First-principles data

In the lab, TiO2 (P42/mnm) shows a = 4.58, c = 2.95 Å (rutile) and a density of 4.25 g/cm³ (rutile, from X-ray cell).
Task: estimate the r2SCAN meta-GGA result for rutile TiO2.
Answer: lattice constant a 4.602 Å, lattice constant c 2.961 Å, density 4.230 g/cm³, mean distance to the nearest neighbour 1.952 Å and shortest distance between two atoms 1.952 Å

Q: What does r2SCAN meta-GGA give for a (100) slab of orthorhombic Au2GeSb [Pmmn, orthorhombic] (slab thickness = 12.5 Å)?
A: The surface energy is 0.6 J/m2.

Task: estimate the DFT (PBEsol) result for a (11-20) slab of rhombohedral ZnCo2Y [R3m, rhombohedral] (slab thickness = 6.0 Å).
Answer: mean distance to the nearest neighbour 2.436 Å, distance between the film's outermost nuclei 4.335 Å and shortest distance between two atoms 2.200 Å

Q: What does DFT (PBEsol) give for the (110) surface of ZrNbMn2 [Fm-3m] (8.7 Å film)?
A: The surface energy is 2.4 J/m2.

Experimentally, Cr (phase not stated) has a work function of 4.5 eV (typical literature value).
Task: estimate the DFT (PBEsol) result for a (001) slab of δ-Cr (slab thickness = 8.4 Å).
Answer: work function 4.9 eV

Q: What does DFT-LDA give for tetragonal Al3Co2Fe [P4/mmm, tetragonal]?
A: The magnetic moment is 0.1 μB/atom.

Q: What does r2SCAN meta-GGA give for the neutral Mo vacancy (next to 6 As, 3 Mo and 2 Nb) in monoclinic Mo3NbAs6 [Cm, monoclinic] (30 atoms/cell)?
A: The density of states within about 0.4 eV of the Fermi level is 0.402 states/eV per atom.

Task: estimate the r²SCAN+SOC result for Sr2Pt3AgGe4 [C222].
Answer: density of states within about 0.4 eV of the Fermi level 0.424 states/eV per atom

Q: What does r2SCAN meta-GGA give for a (11-20) slab of rhombohedral Ni3Co4Fe [R3m, rhombohedral] (slab thickness = 6.1 Å)?
A: The surface energy is 2.5 J/m2.

Q: What does BLYP give for the neutral Rh vacancy in monoclinic Bi4Au2Rh [C2/m, monoclinic] (relative to the pure elements, supercell of 28 atoms) (remark: doubtful: it includes the strain energy of another functional's geometry)?
A: The formation energy is 0.2 eV.

Task: estimate the DFT-LDA result for neutral antisite As on the In sublattice (next to 1 As and 3 P) in orthorhombic In2PAs [Pca21, orthorhombic] (relative to the pure elements, supercell of 32 atoms) (remark: doubtful: it includes the strain energy of another functional's geometry).
Answer: formation energy 1.1 eV

Task: estimate the r2SCAN meta-GGA result for a Pt dopant on an Au site in tetragonal AuLa2Ge [P4/mmm, tetragonal] (1/8 substitution).
Answer: density of states within about 0.4 eV of the Fermi level 0.729 states/eV per atom

Q: What does r²SCAN+D3(BJ) give for a (11-20) slab of trigonal GaBaGeH [P3m1, trigonal] (slab thickness = 8.6 Å)?
A: The ionization potential is 3.6 eV.

In the lab, undoped YVO4 (I41/amd) shows an optical gap of 3.7 eV (powder, 295 K, inflection point of the photoluminescence excitation edge).
Task: estimate the DFT (PBEsol) result for Cd substituting for V in scheelite-type YVO4 [I41/a] (1 in 4).
Answer: theoretical widest gap near the Fermi level 1.893 eV and theoretical gap between filled and empty levels 0.000 eV

Q: What does DFT-LDA give for a neutral native Ca interstitial in orthorhombic GaNi2Ca2C [Immm, orthorhombic] (24 atoms/cell)?
A: The density of states within about 0.4 eV of the Fermi level is 0.470 states/eV per atom.

Task: estimate the HSE06+D3(BJ) result for triclinic SbP [P-1, triclinic].
Answer: density of states within about 0.2 eV of the Fermi level 0.139 states/eV per atom

Q: What does DFT-LDA give for a Sn dopant on a Sb site (site 4 of 6) in monoclinic Ga2In5AsSb6 [Cm, monoclinic] (x_Sn = 8.33%)?
A: The theoretical gap between filled and empty levels is 0.000 eV.

Task: estimate the r2SCAN meta-GGA result for a Re dopant on a Sn site in rhombohedral SnSb2Te4 [R-3m, rhombohedral] (1/4 substitution).
Answer: net spin moment of the cell 1 μB and largest spin moment on one atom 0.721 μB

Task: estimate the DFT (PBEsol) result for the (101) surface of Nb5Cr4Fe [P4/mmm] (6.0 Å film).
Answer: surface energy 3.1 J/m2

Task: estimate the r2SCAN meta-GGA result for monoclinic AgSbSe3 [C2/m, monoclinic].
Answer: density of states within about 0.2 eV of the Fermi level 0.511 states/eV per atom

Task: estimate the TASK result for a slab cut parallel to the (110) plane of Rb2TeO2F4 (t_film ≈ 10 Å, surface ∥ parent {10-10}_hex).
Answer: theoretical band gap 4.6 eV

Task: estimate the optB88-vdW result for tetragonal AgYLaCa [P4mm, tetragonal] (remark: doubtful: it includes the strain energy of another functional's geometry).
Answer: formation energy -0.2 eV/atom

Q: What does DFT-LDA give for the neutral Pd vacancy in tetragonal PdK3H5 [P4/mbm, tetragonal] (36 atoms/cell)?
A: The theoretical widest gap near the Fermi level is 2.323 eV and the theoretical gap between filled and empty levels is 0.141 eV.

Task: estimate the SevenNet-0 (machine-learned potential) result for the (110) surface of MnIrCoAl [F-43m] (8.3 Å film).
Answer: surface energy 2.0 J/m2

Q: What does HSE06 hybrid DFT give for Pd5Ni [C2/m]?
A: The theoretical band gap is 0.0 eV.

Task: estimate the r2SCAN meta-GGA result for the neutral Te vacancy (next to 3 Sb) in monoclinic ScSbSeTe2 [C2/m, monoclinic] (30 atoms/cell).
Answer: density of states within about 0.4 eV of the Fermi level 0.199 states/eV per atom

Q: What does r2SCAN meta-GGA give for a (001) slab of orthorhombic ScGe [Pnma, orthorhombic] (slab thickness = 5.4 Å)?
A: The theoretical band gap is 0.0 eV.

Q: What does HSE06 hybrid DFT give for a neutral In vacancy (site 2 of 2) in CaIn6Ga [P4/mmm] (32-atom cell)?
A: The density of states within about 0.4 eV of the Fermi level is 0.414 states/eV per atom.

Q: What does r2SCAN meta-GGA give for a C dopant on an O site in cubic CdO [Fm-3m, cubic] (1/16 substitution)?
A: The lattice constant a is 4.733 Å, the mean distance from the doped site to its 6 nearest neighbours is 2.369 Å and the change in volume per atom is 0.577 %.

Q: What does optPBE-vdW give for neutral antisite Mg on the Co sublattice (site 2 of 3) in rhombohedral Co9Mg2Ca [R-3m, rhombohedral] (relative to the pure elements, supercell of 36 atoms) (remark: doubtful: it includes the strain energy of another functional's geometry)?
A: The formation energy is 0.5 eV.

Task: estimate the HSE06 hybrid DFT result for a C dopant on a N site (next to 4 Sc and 2 Y) in monoclinic InSc3Y2N6 [P2/m, monoclinic] (1/12 substitution) (remark: doubtful: it includes the strain energy of another functional's geometry).
Answer: substitution energy 4.3 eV

Task: estimate the r²SCAN+D3(BJ) result for Lu2O2Se [P63/mmc].
Answer: volume 16 Å³/atom